Computed values

* RbBe2BO3F2 [R32], -1% uniaxial strain along [0001]: DFT-LDA calculated energy band gap 5.9 eV [measured: unstrained RbBe2BO3F2 (R32): optical gap = 7.75 eV (UV absorption edge)]
* SnPSe3 [P21/c], -1% uniaxial strain along [100]: mBJ calculated energy band gap 1.7 eV [measured: unstrained SnPSe3 (P21/c): band gap = 1.73 eV (single crystal)]